Calculated properties

According to HSE06, AlZnAgTi in Pmmm, orthorhombic (remark: doubtful: it relaxed to a cell whose proportions differ from the given one's by over 8%) has a heat of formation of -0.16 eV/atom. At the PET-OMAD-S (machine-learned potential) level, InSc2YN4 in Cmmm, orthorhombic (+1% biaxial strain in the (001) plane, other dimensions held) shows an E_strain of 3.317 meV per atom and a mean in-plane normal stress in the tension-positive convention of 4.206 GPa. According to PBEsol, LaCu2Ge2 in I4/mmm has a density of states within about 0.2 eV of the Fermi energy of 0.284 states/eV per atom, a direction-averaged ω_p of 5.006 eV, an in-plane Drude plasma frequency of 4.877 eV, a Drude plasma energy ħω_p along the c axis of 5.254 eV, an orientationally averaged ρλ figure of merit of 15.29 10⁻¹⁶ Ω m² and an in-plane ρλ product of 16.74 10⁻¹⁶ Ω m². According to PBEsol, GeSn2Si in Cm has a heat of formation of 0.18 eV/atom. At the r²SCAN level, Hf2NiAl3 in R-3m shows a lowest optical-branch frequency at the BZ center (negative for an imaginary mode) of 119.2 1/cm. According to HSE06, ordered Cs0.5Rb0.5SrAs in P4mm, tetragonal has a calculated lowest direct band-gap energy E_dir of 1.680 eV. According to LDA, kesterite CZTSe in I-4, tetragonal has a V/N of 22.1 A^3/atom. Experiment gives Cu2ZnSnSe4 (I-42m) a volume of 22.93 Å³/atom (diffraction). According to TM, ordered Ga0.75Al0.25As0.5Sb0.5 in Pmm2, orthorhombic (+1.6% biaxial strain in the (100) plane, other dimensions held) has an E_strain of 6.989 meV per atom and a mean in-plane normal stress in the tension-positive convention of 2.622 GPa. According to MACE-MPA-0 (machine-learned potential), Ru4V3Ti in P4/mmm, tetragonal has a V/N of 13.8 A^3/atom. According to r²SCAN, AgGdO in P4/nmm, tetragonal has an elastic stiffness constant C13 of 45.01 GPa, an elastic stiffness constant C33 of 102.5 GPa, an elastic stiffness constant C44 of 15.23 GPa, a largest local magnetic moment (spin contribution) of 6.840 Bohr magnetons, a ν (Hill average) of 0.323 and a longitudinal sound velocity v_l (polycrystalline) of 3.698 km s⁻¹. According to PBEsol, copper(I) nitrate in R-3c, rhombohedral has a lowest optical-branch frequency at the BZ center (negative for an imaginary mode) of 108.6 1/cm, an average κ_L at 300 K of 1.333 W/m-K, a phonon thermal conductivity κ_ph in the plane normal to c at 300 K of 1.373 W/m-K, a c-axis phonon thermal conductivity κ_ph at T = 300 K of 1.253 W/m-K and an orientation-averaged phonon thermal conductivity at 300 K for isotopically pure material of 1.337 W/m-K. According to PBEsol on HSE06 bands + SOC, AlBP2 in P-4m2, tetragonal has a directionally averaged electron mobility at 300 K of 279.0 cm² V⁻¹ s⁻¹, an electron mobility in the ab plane at 300 K of 243.6 cm² V⁻¹ s⁻¹, a μ_e,∥c (300 K) of 349.8 cm² V⁻¹ s⁻¹ and a hole mobility perpendicular to the c axis at 300 K of 473.3 cm² V⁻¹ s⁻¹. At the r²SCAN level, Ga3SrSi in I4mm, tetragonal (on the lattice of SrAl3Si) (remark: doubtful) shows a density of states within about 0.2 eV of the Fermi energy of 0.257 states/eV per atom. At the vdW-DF3-opt1 level, ZnNaKTe2 in I-4m2, tetragonal shows a Debye temperature derived from elastic moduli of 150.2 K. At the r²SCAN level, Ga4AlAs5 in I-4m2 shows a lowest optical-branch frequency at the BZ center (negative for an imaginary mode) of 63.27 1/cm. At the r²SCAN level, RuGe2 in C2/m, monoclinic (-0.5% uniaxial strain along [100]) shows a V/N of 15.5 A^3/atom. According to r2SCAN+rVV10, CuPdRb2F6 in Fm-3m, cubic has a V/N of 14.4 A^3/atom. According to LDA, CdAl2GeSbAs3 in Cm has a bulk modulus K of 65 GPa. At the HSE06 level, ordered Ga0.75Al0.25P0.25As0.75 in R3m, rhombohedral (at 4 GPa) shows a ΔV/V of -4.607 %. At the PBEsol level, AgZnPd10 in C2/m, monoclinic shows a heat of formation of -0.12 eV/atom. According to PBEsol+D3(BJ), wurtzite-kesterite silver zinc tin sulfide has an electron band mass of 0.12 m0. According to PBEsol, ordered Mg0.25Cd0.5Zn0.25Se in Pmm2, orthorhombic has a lowest optical-branch frequency at the BZ center (negative for an imaginary mode) of 40.43 1/cm. At the MACE-MPA-0 (machine-learned potential) level, Zr2VTiSi4 in Pm shows a lowest optical-branch frequency at the BZ center (negative for an imaginary mode) of 128.7 1/cm. According to r²SCAN, chalcopyrite cadmium germanium phosphide has a density ρ of 4.563 g/cm^3, an average nearest-neighbor distance of 2.393 Å, a lattice parameter a of 5.761 Å, a unit-cell edge length c of 10.83 Å and a mean interatomic distance between cadmium and its 4 nearest neighbouring atoms of 2.566 Å. In experiments on it, the density is 4.48 g/cm³ (chalcopyrite) and a = 5.741, c = 10.775 Å.